Simulation summary

sphalerite (ZnS) by r2SCAN meta-GGA => a-axis lattice constant 5.387 angstrom, calculated density 4.140 g cm⁻³, mean nearest-neighbour distance 2.333 angstrom, separation of the closest pair of atoms 2.333 angstrom [lab value: a = 5.415 Å (diffraction), density 4.079 g/cm³ (cubic, single crystal, 302 K)]
MnB2 in P6/mmm by DFT (PBEsol) => a-axis lattice constant 2.989 angstrom, unit-cell parameter c 2.893 angstrom [lab value: a = 3.009, c = 3.039 Å]
Ag9InGaBi in P3 by DFT (PBE) => a-axis lattice constant 6.025 angstrom, unit-cell parameter c 7.371 angstrom
BiSbTe3 in C2/m by PBE+D3(BJ) => a-axis lattice constant 20.21 angstrom, unit-cell edge length b 4.325 angstrom, unit-cell parameter c 7.505 angstrom, calculated density 7.277 g cm⁻³, mean nearest-neighbour distance 3.044 angstrom, conventional unit-cell parameter β 97.06 degrees
ZrZn2Al in P4/mmm, Cd atom occupying an Al lattice site, with 12.5% cadmium by DFT (PBEsol) => a-axis lattice constant 4.024 angstrom, unit-cell parameter c 4.048 angstrom, average bond length at the dopant site (12 nearest neighbors) 2.883 angstrom, change in cell volume per atom 1.039 %
LaBiO3 in R3c, Sn substituting for Bi, 1 in 6 by DFT (PBEsol) => a-axis lattice constant 6.202 angstrom, unit-cell parameter c 14.69 angstrom, average bond length at the dopant site (6 nearest neighbors) 2.275 angstrom, change in cell volume per atom -1.952 %
Ir3Rh in C2/m by DFT (PBEsol) => a-axis lattice constant 8.952 angstrom, unit-cell edge length b 2.700 angstrom, unit-cell parameter c 4.673 angstrom, calculated density 20.29 g cm⁻³, mean nearest-neighbour distance 2.688 angstrom, conventional unit-cell parameter β 99.98 degrees
Zr3Ta4C7 in C2/m by r2SCAN meta-GGA => a-axis lattice constant 14.06 angstrom, unit-cell edge length b 3.224 angstrom, unit-cell parameter c 7.917 angstrom, conventional unit-cell parameter β 112.0 degrees
CaCdSi2O6 in C2/c by r2SCAN meta-GGA => a-axis lattice constant 10.09 angstrom, unit-cell edge length b 9.430 angstrom, unit-cell parameter c 5.275 angstrom
TiW4 in C2/m by DFT (PBEsol) => a-axis lattice constant 12.92 angstrom, unit-cell edge length b 4.443 angstrom, unit-cell parameter c 2.745 angstrom, calculated density 16.68 g cm⁻³, mean nearest-neighbour distance 2.705 angstrom, conventional unit-cell parameter β 98.20 degrees
CaBiS2F in P4/nmm by PBE+D3(BJ) => a-axis lattice constant 3.923 angstrom, unit-cell parameter c 13.72 angstrom, calculated density 5.224 g cm⁻³, mean nearest-neighbour distance 2.510 angstrom, average interlayer spacing 13.72 angstrom
TaMoS4 in P-6m2, Cl atom occupying a S lattice site (next to 3 Ta), substitution level 1/16 by PBE+D3(BJ) => a-axis lattice constant 3.224 angstrom, unit-cell parameter c 12.08 angstrom, average bond length at the dopant site (3 nearest neighbors) 2.538 angstrom, change in cell volume per atom 0.333 %
MgZnO2 in R-3m, Cu substituting for Mg, under -1.6% of biaxial strain in the (0001) plane ({111} on the underlying cubic axes), 1 in 7 by DFT (PBE) => a-axis lattice constant 2.993 angstrom, unit-cell parameter c 14.99 angstrom, average bond length at the dopant site (6 nearest neighbors) 2.138 angstrom, change in cell volume per atom 0.299 %
TaPbS2 in P63/mmc by DFT (PBEsol) => a-axis lattice constant 3.321 angstrom, unit-cell parameter c 17.75 angstrom [lab value: a = 3.32 Å (hexagonal)]
ZrMoN2 in P-6m2, O atom occupying a N lattice site, substitution level 1/18 by r2SCAN meta-GGA => a-axis lattice constant 2.989 angstrom, unit-cell parameter c 5.680 angstrom, average bond length at the dopant site (7 nearest neighbors) 2.334 angstrom, change in cell volume per atom 0.296 %
HfSiO4 in Cmmm, Sb substituting for Si, 1 in 4 by DFT (PBEsol) => a-axis lattice constant 6.491 angstrom, unit-cell edge length b 6.545 angstrom, unit-cell parameter c 3.016 angstrom, average bond length at the dopant site (6 nearest neighbors) 2.101 angstrom, change in cell volume per atom 5.723 %
wurtzite ZnSe in P63mc by r2SCAN meta-GGA => a-axis lattice constant 3.998 angstrom, unit-cell parameter c 6.570 angstrom, calculated density 5.270 g cm⁻³, mean nearest-neighbour distance 2.452 angstrom, separation of the closest pair of atoms 2.452 angstrom [lab value: a = 3.98, c = 6.53 Å (wurtzite), density 5.26 g/cm³ (wurtzite, 300 K)]
Sn4S7Te in P3m1 by r2SCAN+D3(BJ) => a-axis lattice constant 3.704 angstrom, unit-cell parameter c 24.30 angstrom
La4Se3S in Pm-3m by DFT (PBE) => a-axis lattice constant 6.055 angstrom
Ge3Si3N8 in Pm by DFT (PBEsol) => a-axis lattice constant 7.815 angstrom, unit-cell edge length b 2.995 angstrom, unit-cell parameter c 7.845 angstrom
BaZnAsF in P4/nmm, O substituting for F, 25% O by DFT (PBEsol) => a-axis lattice constant 4.173 angstrom, unit-cell parameter c 9.784 angstrom, average bond length at the dopant site (4 nearest neighbors) 2.479 angstrom, change in cell volume per atom 2.338 %
NbWS2Se2 in P-6m2, P atom occupying a S lattice site, substitution level 1/8 by PBE+D3(BJ) => a-axis lattice constant 3.283 angstrom, unit-cell parameter c 12.27 angstrom, average bond length at the dopant site (3 nearest neighbors) 2.447 angstrom, change in cell volume per atom -0.731 %
LaPO4 in I41/amd by DFT (PBE) => a-axis lattice constant 7.305 angstrom, unit-cell parameter c 6.339 angstrom
In2SeS in R3m, Cl atom occupying a Se lattice site, with 25% chlorine by PBE+D3(BJ) => a-axis lattice constant 3.941 angstrom, unit-cell parameter c 24.64 angstrom, average bond length at the dopant site (3 nearest neighbors) 2.734 angstrom, change in cell volume per atom 0.152 %
NiAg, (110) slab, roughly 8 angstroms thick by DFT (PBEsol) => a-axis lattice constant 2.996 angstrom, unit-cell edge length b 4.237 angstrom, mean nearest-neighbour distance 2.562 angstrom, thickness between the outermost atoms 6.972 angstrom
Hf3Zr2N5 in C2/m by DFT (PBEsol) => a-axis lattice constant 10.62 angstrom, unit-cell edge length b 3.193 angstrom, unit-cell parameter c 7.825 angstrom, conventional unit-cell parameter β 119.6 degrees
Ta2NbC3 in I4/mmm by DFT (PBE) => a-axis lattice constant 3.166 angstrom, unit-cell parameter c 13.46 angstrom
W4MoN5 in Amm2, Zr atom occupying a W lattice site (site 3 of 4), with 12.5% zirconium by r2SCAN meta-GGA => a-axis lattice constant 2.877 angstrom, unit-cell edge length b 2.879 angstrom, unit-cell parameter c 24.96 angstrom, average bond length at the dopant site (6 nearest neighbors) 2.232 angstrom, change in cell volume per atom 1.677 %
HfTi3N4 in Pmmm, P atom occupying a N lattice site (site 2 of 3), with 6.25% phosphorus by DFT (PBEsol) => a-axis lattice constant 3.060 angstrom, unit-cell edge length b 4.376 angstrom, unit-cell parameter c 6.137 angstrom, average bond length at the dopant site (6 nearest neighbors) 2.336 angstrom, change in cell volume per atom 3.823 %
SiGe in Pmma, In atom occupying a Si lattice site, substitution level 1/16 by r2SCAN meta-GGA => a-axis lattice constant 3.952 angstrom, unit-cell edge length b 3.947 angstrom, unit-cell parameter c 5.574 angstrom, average bond length at the dopant site (4 nearest neighbors) 2.553 angstrom, change in cell volume per atom 1.890 %
24R-SiC, N atom occupying a C lattice site (site 5 of 8), with 4.17% nitrogen by DFT (PBEsol) => a-axis lattice constant 3.075 angstrom, unit-cell parameter c 60.25 angstrom, average bond length at the dopant site (4 nearest neighbors) 1.908 angstrom, change in cell volume per atom -0.475 %
HfSn2S5Se in Cm by PBE+D3(BJ) => a-axis lattice constant 19.13 angstrom, unit-cell edge length b 3.666 angstrom, unit-cell parameter c 5.879 angstrom, calculated density 5.278 g cm⁻³, mean nearest-neighbour distance 2.569 angstrom, conventional unit-cell parameter β 91.11 degrees